DFT results

We ran r2SCAN+D3(BJ) on Ga3AlN4 (space group P-43m, cubic) ((001) plane strained biaxially by -2%) and found that its calculated minimum direct band gap is 2.933 eV. Measurements on Ga3AlN4 (alloy, P63mc) find a band gap of 3.95 eV (film, 106 nm, 300 K, spectroscopic ellipsometry).